DFT results

cinnabar-type HgO, (112̄0) in-plane biaxial strain of +4.5%, no out-of-plane cell relaxation; TASK; calculated direct band gap: 2.337 eV
SbNS₂Cl₆ in #71, at 2 GPa; r²SCAN+D3(BJ); calculated direct band gap: 1.615 eV
Sr4CdSnP2As2 in Pm; r²SCAN; calculated direct band gap: 0.914 eV
InGaO₃ in #36, -1.5% [100] uniaxial strain; HSE06+D3(BJ); calculated direct band gap: 3.549 eV; E_strain: 1.894 meV atom⁻¹; longitudinal stress in uniaxial tension (+) or compression (−): -3.349 GPa [expt.: unstrained InGaO3 (β-Ga2O3 type, C2/m): band gap = 3.3 eV (approximate)]
Mg₂Zn₃STe₄ in #160; HSE06; calculated direct band gap: 1.614 eV
AlAs, (110) plane strained biaxially by -0.75%; rSCAN; calculated direct band gap: 2.627 eV [expt.: unstrained AlAs (zincblende, F-43m): smallest direct gap = 3.0 eV]
Cd₃ZnSe₃Te in #8, at 1.5 GPa; r²SCAN0; calculated direct band gap: 2.329 eV
In₃PAs₂ in #25; SCAN0; calculated direct band gap: 1.335 eV [expt.: In3PAs2 (alloy, F-43m): band gap = 0.7 eV (0 K, transmission edge and photoluminescence)]
CuPt-ordered GaAlAs₂, (0001) plane strained biaxially by +1.5%; GW (G₀W₀@HSE06); calculated direct band gap: 1.754 eV
orthorhombic tridymite (SiO2) in C2221, +2% biaxial strain in the (100) plane, other dimensions held; AM05; calculated direct band gap: 5.727 eV [expt.: unstrained SiO2 (P42/mnm): optical gap = 8.75 eV (single crystal, 290 K, optical absorption threshold)]
LuAlO₃ in #155; PBEsol; calculated direct band gap: 4.234 eV
HfTi₂S₅Se in #156; HSE06+D3(BJ) (remark: doubtful); calculated direct band gap: 0.647 eV
BaAg2SnS4 in I222, -3.6% uniaxial strain along [010], other dimensions held; r²SCAN+D3(BJ); calculated direct band gap: 1.433 eV
As₂Se₃ in #166; r²SCAN+D3(BJ); calculated direct band gap: 0.569 eV [expt.: As2Se3 (phase not stated): smallest direct gap = 2.0 eV (single crystal, 300 K, optical absorption)]
NaZnAs in #129; r²SCAN; calculated direct band gap: 0.928 eV
ilmenite-type ZnSnO₃ in #148; HISS; calculated direct band gap: 4.473 eV [expt.: optical gap = 3.7 eV (at an unstated temperature, by optical absorption)]
KGaSe₂ in #15, (001) plane strained biaxially by +0.8%; PBEsol; calculated direct band gap: 2.361 eV
AlGa₃P₃As in #160; PBEsol; calculated direct band gap: 1.385 eV
Sr₃Sn₂O₇ in #65, at the lattice parameters of Ba₃Sn₂O₇; DD-r²SCANH; calculated direct band gap: 4.838 eV
rock-salt BaO in Fm-3m, at 2 GPa; HSEsol; calculated direct band gap: 3.141 eV [expt.: BaO (NaCl type, Fm-3m) at ambient pressure: smallest direct gap = 3.98 eV (single crystal, 2 K, direct gap at X point)]
BaGaPO in #156; evGW@r²SCAN; calculated direct band gap: 3.048 eV
YInO₃ in #62, (010) plane strained biaxially by +1.6%; PBEsol; calculated direct band gap: 2.692 eV
Li3Sb in Fm-3m, +3.6% shear strain between [110] and [001]; HSE06; calculated direct band gap: 2.890 eV; E_strain: 3.576 meV atom⁻¹; τ: 1.843 GPa [expt.: Li3Sb (Fm-3m): smallest direct gap = 3.1 eV (film, optical)]
stannite Cu₂CdSiTe₄ in #121, (110) plane strained biaxially by +1%; HSE06; calculated direct band gap: 1.229 eV; E_strain: 1.652 meV atom⁻¹; mean in-plane normal stress in the tension-positive convention: 0.929 GPa
Sc₃YAlN₅ in #107; mTASK; calculated direct band gap: 1.101 eV
Sr₃SSe₂ in #164; GW (G₀W₀@HSE06); calculated direct band gap: 4.680 eV
Sr₂Bi₂O₇ in #74, -2.4% [001] uniaxial strain, lateral dimensions fixed; HSE06; calculated direct band gap: 2.074 eV; E_strain: 5.765 meV atom⁻¹; longitudinal stress in uniaxial tension (+) or compression (−): -5.239 GPa
YAgSSe in #35, +2.25% [010] uniaxial strain, lateral dimensions fixed; LDA+SOC; calculated direct band gap: 0.749 eV
KSrHgAs in #216, at the lattice parameters of KSrHgSb; r²SCAN; calculated direct band gap: 1.107 eV
Na₂TiF₆ in #189; TASK; calculated direct band gap: 4.753 eV
CsSnH in #40, strained +0.75% in shear between [010] and [100]; evGW@r²SCAN; calculated direct band gap: 1.812 eV
Hf₂As₂Se in #164; HSE06; calculated direct band gap: 0.795 eV